First-principles data

According to SevenNet-0 (machine-learned potential), HgZnSn2O6 in R3 has a GH of 17.55 GPa, an E_VRH of 50.21 GPa, a stiffness matrix element C11 of 229.6 GPa, a stiffness matrix element C12 of 128.4 GPa, a stiffness matrix element C13 of 74.92 GPa and a stiffness matrix element C33 of 134.0 GPa.
At the GGA-PBE level, CuAlSiSe₄ in I-4, #82 shows a GH of 26.49 GPa, an E_VRH of 65.32 GPa, a stiffness matrix element C11 of 63.09 GPa, a stiffness matrix element C12 of 27.48 GPa and a stiffness matrix element C13 of 30.14 GPa.
At the PET-MAD-S 1.6 (machine-learned potential) level, Ge₄S₃Se in R-3m, #166 shows a GH of 36.18 GPa, an E_VRH of 89.56 GPa, a stiffness matrix element C11 of 102.6 GPa, a stiffness matrix element C12 of 26.16 GPa, a stiffness matrix element C13 of 41.82 GPa and a stiffness matrix element C33 of 87.18 GPa.
According to PET-OMAD-S (machine-learned potential), Ga3Al3N5As in Cm has a GH of 79.43 GPa and an E_VRH of 202.3 GPa.
At the PET-OMat-S (machine-learned potential) level, Sn₃Ge₃N₈ in R3, #146 shows a GH of 56.47 GPa, an E_VRH of 146.8 GPa, a stiffness matrix element C11 of 203.5 GPa, a stiffness matrix element C12 of 72.64 GPa, a stiffness matrix element C13 of 72.54 GPa and a stiffness matrix element C33 of 263.4 GPa.
According to PET-OMAD-S (machine-learned potential), AuScZn₂ in Fm-3m, #225 has a GH of 41.54 GPa, an E_VRH of 110.8 GPa, a stiffness matrix element C11 of 131.3 GPa, a stiffness matrix element C12 of 101.5 GPa, a stiffness matrix element C44 of 79.94 GPa and a Poisson's ratio (Voigt–Reuss–Hill average) of 0.334.
At the PBEsol+D3 level, Cd₄TeSe₃ in P-43m, #215 shows a GH of 13.73 GPa, an E_VRH of 38.16 GPa, a stiffness matrix element C11 of 67.80 GPa, a stiffness matrix element C12 of 52.90 GPa and a stiffness matrix element C44 of 20.65 GPa.
According to SevenNet-0 (machine-learned potential), Cu₂FeSn in Amm2, #38 has a GH of 34.05 GPa and an E_VRH of 93.34 GPa.
At the PET-OMat-S+D3(BJ) (machine-learned potential) level, InGa2AlTe4 in P3m1 shows a GH of 14.82 GPa, an E_VRH of 37.49 GPa, a stiffness matrix element C11 of 65.14 GPa, a stiffness matrix element C12 of 21.37 GPa, a stiffness matrix element C13 of 10.84 GPa and a stiffness matrix element C33 of 35.94 GPa.
According to GFN1-xTB (tight binding), zinc-blende SiGe has a GH of 39.19 GPa, an E_VRH of 100.4 GPa, a stiffness matrix element C11 of 114.5 GPa, a stiffness matrix element C12 of 57.31 GPa and a stiffness matrix element C44 of 48.42 GPa.
According to PET-OMat-S (machine-learned potential), AgNiPdSn in Amm2, #38 has a GH of 22.82 GPa, an E_VRH of 64.43 GPa, a Poisson's ratio (Voigt–Reuss–Hill average) of 0.411, a polycrystalline P-wave velocity of 3.893 km/s, a polycrystalline transverse sound velocity of 1.510 km/s and a Debye characteristic temperature from elastic data of 201.3 K.
According to GGA-PBE, 3C-silicon carbide has a GH of 186.2 GPa, an E_VRH of 432.4 GPa, an energy relative to the R3m phase of 0.50 meV/atom, a Poisson's ratio (Voigt–Reuss–Hill average) of 0.161 and a Vickers hardness predicted by an empirical model of 28.11 GPa. In the lab, SiC (F-43m) shows a shear modulus of 192 GPa (zinc blende (3C, beta), quoted earlier experiment), a Young's modulus of 450 GPa (polycrystal, CVD, average of commercial grades), a Poisson's ratio of 0.14 (3C (β)) and a microindentation hardness of 2500 kgf/mm² (β, cubic).
At the MACE-MPA-0 (machine-learned potential) level, NbGeC₂ in P3m1, #156 shows a GH of 47.24 GPa, an E_VRH of 130.1 GPa, a stiffness matrix element C11 of 269.2 GPa, a stiffness matrix element C12 of 123.2 GPa, a stiffness matrix element C13 of 124.3 GPa and a stiffness matrix element C33 of 314.8 GPa.
At the PET-OMat-S (machine-learned potential) level, FeSi in P213 (on the lattice of RuSi) shows a GH of 67.89 GPa, an E_VRH of 144.7 GPa, a stiffness matrix element C11 of 116.8 GPa, a stiffness matrix element C12 of 24.79 GPa, a stiffness matrix element C44 of 88.09 GPa and a Poisson's ratio (Voigt–Reuss–Hill average) of 0.065. Experimentally, unstrained FeSi (P213) has a shear modulus of 116.5 GPa (ultrasonic interferometry with synchrotron X-rays), a Young's modulus of 310 GPa, a C11 of 346.3 GPa (single crystal, 6.5 K, ultrasonic pulse-echo), a C12 of 112.9 GPa (single crystal, 292.8 K, ultrasonic pulse-echo) and a C44 of 125.2 GPa (single crystal, 300 K).
At the PET-OMat-S+D3(BJ) (machine-learned potential) level, Ga₂PAs in R3m, #160 shows a GH of 43.67 GPa, an E_VRH of 109.4 GPa, a stiffness matrix element C11 of 140.4 GPa, a stiffness matrix element C12 of 45.07 GPa, a stiffness matrix element C13 of 35.27 GPa and a stiffness matrix element C33 of 150.7 GPa.
At the SevenNet-l3i5 (machine-learned potential) level, LaSbO4 in Cmc21 shows a GH of 61.13 GPa, an E_VRH of 157.8 GPa, a Poisson's ratio (Voigt–Reuss–Hill average) of 0.291, a polycrystalline P-wave velocity of 5.692 km/s, a polycrystalline transverse sound velocity of 3.091 km/s and a Debye characteristic temperature from elastic data of 425.6 K.